Simulation summary

r2SCAN run on HgZn3Se2Te2 [Pmm2, No. 25], (001) biaxial strain, ε = -0.5% finished: energy difference ΔE with respect to the unstrained lattice = 0.301 meV per atom, average in-plane normal stress (+ tensile, − compressive) = -0.319 GPa
PBEsol run on Au3Ag3Sb2 [Pmm2] finished: E_form = 0.11 eV per atom
PBE run on Cd4S2SeTe [Cmmm] finished: volume per atom = 24.0 Å3/atom
r2SCAN run on CdSi2 [R-3m, No. 166] finished: volume per atom = 20.2 Å3/atom
PBE+D3(BJ) run on SnS2 [I-42d, No. 122] finished: K0 = 20 GPa [experimental value: SnS2 (P-3m1): bulk modulus = 27.9 GPa]
PBE run on NiCuAl2 [P4/mmm, No. 123] finished: unit-cell parameter a = 2.928 Å, lattice parameter c = 5.917 Å, ρ_calc = 5.768 g/cm3, average distance from each atom to its closest neighbor = 2.526 Å, min. Al–1NN distance = 2.506 Å, longest Al bond length in the first coordination shell = 3.094 Å
r2SCAN run on PbSi3C2Ge2 [Cmm2, No. 35] finished: E_form = 0.45 eV per atom
SevenNet-0+D3(BJ) (machine-learned potential) run on Lu2AsPO8 [I-4m2, No. 119], (100) biaxial strain, ε = -1.6% finished: volume per atom = 11.7 Å3/atom
EAM (force field) run on Fe4CoPt5 [P4/mmm, No. 123] finished: elastic stiffness c44 = 89.79 GPa, polycrystalline Poisson's ratio ν (Hill average) = 0.375, polycrystalline longitudinal sound velocity = 4.270 km s⁻¹, isotropic aggregate VS = 1.911 km s⁻¹, θD from the mean sound velocity = 274.0 K
rev-vdW-DF2 run on SnCrMoSe6 [P3m1] finished: volume per atom = 22.0 Å3/atom
HSE06@PBE run on wurtzite GaAs [P6_3mc, No. 186], -0.75% [11-20] uniaxial strain finished: calculated electronic band gap = 1.37 eV [experimental value: unstrained GaAs (cubic, F-43m): band gap = 1.4 eV (298 K)]
PBEsol run on CsCl-type AgF finished: unit-cell parameter a = 2.953 Å, ρ_calc = 8.182 g/cm3, average distance from each atom to its closest neighbor = 2.557 Å, min. F–1NN distance = 2.557 Å, longest F bond length in the first coordination shell = 2.557 Å [experimental value: AgF (rock salt (B1), Fm-3m): density = 7.076 g/cm³]
MACE-MPA-0 (machine-learned potential) run on AlFeO3 [R3c] (remark: not the ground state) finished: modulus of rigidity (Hill average) = 88.97 GPa, polycrystalline Young's modulus (Hill) = 230.5 GPa, elastic stiffness c11 = 338.5 GPa, elastic stiffness c12 = 155.8 GPa, elastic stiffness c13 = 103.7 GPa, elastic stiffness c33 = 300.4 GPa
HSE06@PBE run on Ta2O5 [Cm, No. 8], +3% [001] uniaxial strain finished: calculated direct band gap = 4.934 eV [experimental value: unstrained Ta2O5 (Amm2): band gap = 4.0 eV (powder, diffuse reflectance)]
PBEsol run on PbSiO3 [Pm-3m], +6.75% shear strain between [001] and [110] finished: calculated electronic band gap = 1.38 eV
LDA run on low quartz (SiO2) finished: volume per atom = 12.3 Å3/atom [experimental value: volume = 12.58 Å³/atom (diffraction)]